DFT results

formula	space group	case	method	remark	result	experiment
orthorhombic ZrSi2C3	Imm2	-	r2SCAN	without LO-TO splitting	highest Γ-point phonon frequency 798 cm-1	-
orthorhombic MoAu	Cmme	-	PBEsol+DMFT	-	largest screened d-shell local moment in the paramagnetic phase 0.068 μ_B; max. instantaneous d moment 1.763 μ_B; mass enhancement m*/m 1.097	-
triclinic MgBi4O8	P-1	-	PBEsol	-	cell volume per atom 15 Å³/atom	-
orthorhombic Au4AgSn3	Pmm2	-	PET-MAD-S 1.6 (machine-learned potential)	-	lowest optical phonon frequency at Γ (imaginary shown as negative) 29.69 cm-1	-
orthorhombic Mg4ZnO5	Immm	-	rigid-ion Morse (force field)	-	lowest optical phonon frequency at Γ (imaginary shown as negative) 158.8 cm-1	-
tetragonal Pt3Pd	I4/mmm	-	PET-OMAD-S (machine-learned potential)	without LO-TO splitting	highest Γ-point phonon frequency 210 cm-1	-
orthorhombic Ca3MgO4	Cmmm	-	HLE16	-	mean clamped-ion dielectric constant 3.279; direction-averaged n(0) 1.811	-
rhombohedral YSc2In2N5	R-3m	-	PET-OMAD-S+D3(BJ) (machine-learned potential)	-	bulk modulus K 190 GPa	-
ScZrP	P4/nmm	-	r2SCAN	-	(ρλ)_c 27.16 10⁻¹⁶ Ω m²	-
monoclinic RbK2TlBr4	P2/m	-	GLLB-SC	-	calculated E_gap 6.5 eV	-
orthorhombic CrMo2Os6Si3	Immm	-	PBEsol	-	bulk modulus K 312 GPa	-
tetragonal BaAlGeF	P4/nmm	-	SevenNet-0 (machine-learned potential)	-	lowest optical phonon frequency at Γ (imaginary shown as negative) 53.32 cm-1	-
monoclinic BiPTe2I2	Pm	-	LDA	-	cell volume per atom 33 Å³/atom	-
cubic MgYAuGa	F-43m	+2% [110] uniaxial strain	MACE-MPA-0 (machine-learned potential)	without LO-TO splitting	highest Γ-point phonon frequency 194 cm-1	-
triclinic In4Bi3SbS4	P1	-	rVV10	-	bulk modulus K 19 GPa	-
triclinic Ba2Sn3PbO6	P1	-	BEEF-vdW	doubtful	CBM effective mass 0.83 m0	-
rhombohedral B12SiC	R3m	-	vdW-DF-C09	-	formation energy 0.0 eV atom⁻¹	-
orthorhombic TaRuIrAl	Pmmm	-	HSE06	doubtful: it includes the strain energy of another functional's geometry	formation energy -0.8 eV atom⁻¹	-
Mo2GaC MAX phase	P63/mmc	uniaxial [1-100] strain of +2%, laterally clamped	OFR2	-	density of electronic states g(E) within roughly 0.2 eV on either side of the Fermi level 0.591 states/eV per atom	-
tetragonal WGe2	I4/mmm	-	HISS+SOC	without LO-TO splitting	highest Γ-point phonon frequency 290 cm-1	-
tetragonal Ba2Co2OSe2F2	I4/mmm	-	HSE06	-	modulus of rigidity (Hill average) 34.44 GPa; Hill Young's modulus EH 88.28 GPa; elastic modulus C11 123.5 GPa; elastic modulus C12 69.40 GPa; elastic modulus C13 43.33 GPa; elastic modulus C33 77.18 GPa	-
orthorhombic GaAlS2	Pnma	-	PBEsol	-	transverse wave speed cT in a polycrystalline solid 2.706 km/s; Debye temperature from elastic constants 326.0 K	-
monoclinic Sc2H2O2SeS	Pm	-	SevenNet-0 (machine-learned potential)	-	modulus of rigidity (Hill average) 17.70 GPa; Hill Young's modulus EH 48.23 GPa; νH 0.363; longitudinal sound velocity vl (polycrystalline) 5.173 km/s; transverse wave speed cT in a polycrystalline solid 2.400 km/s; Debye temperature from elastic constants 320.2 K	-
CsLiS	P4/nmm	-	TASK	doubtful	directionally averaged hole effective mass (harmonic mean) 1.476 m0	-
trigonal HfTiVN3	P3m1	+1.6% biaxial (0001) strain at constant perpendicular cell length	PBEsol	-	density of electronic states g(E) within roughly 0.2 eV on either side of the Fermi level 0.522 states/eV per atom; strain energy 9.878 meV per atom; average in-plane stress (tensile positive) 9.661 GPa	-
trigonal Co2CdGe2	P-3m1	-	SevenNet-l3i5 (machine-learned potential)	-	cell volume per atom 15 Å³/atom	-
monoclinic Ag4Zr2Se3S3	Cm	-	r2SCAN	without LO-TO splitting	highest Γ-point phonon frequency 353 cm-1	-
TiO2-B	-	-	r2SCAN	without LO-TO splitting	highest Γ-point phonon frequency 851 cm-1	TiO2 (C2/m): highest zone-centre phonon 857 cm⁻¹ (nanostructure, Raman spectroscopy)
tetragonal SrCu2Ge2	I4/mmm	-	PBEsol	-	phonon-induced electrical resistivity parallel to the basal plane at room temperature 13.71 μΩ cm; phonon resistivity ρph parallel to c at room temperature 7.686 μΩ cm; total EPC strength λ 0.322; electronic mean free path ℓ at room temperature 12.07 nm	-
tetragonal ZnHgAl	P4/nmm	-	r2SCAN+D3(BJ)	-	cell volume per atom 18 Å³/atom	-
trigonal TaMoN2	P321	-	PBEsol	-	bulk modulus K 325 GPa	-
rhombohedral Co4P4SeS3	R3	-	PBEsol	-	ε(0) 28	-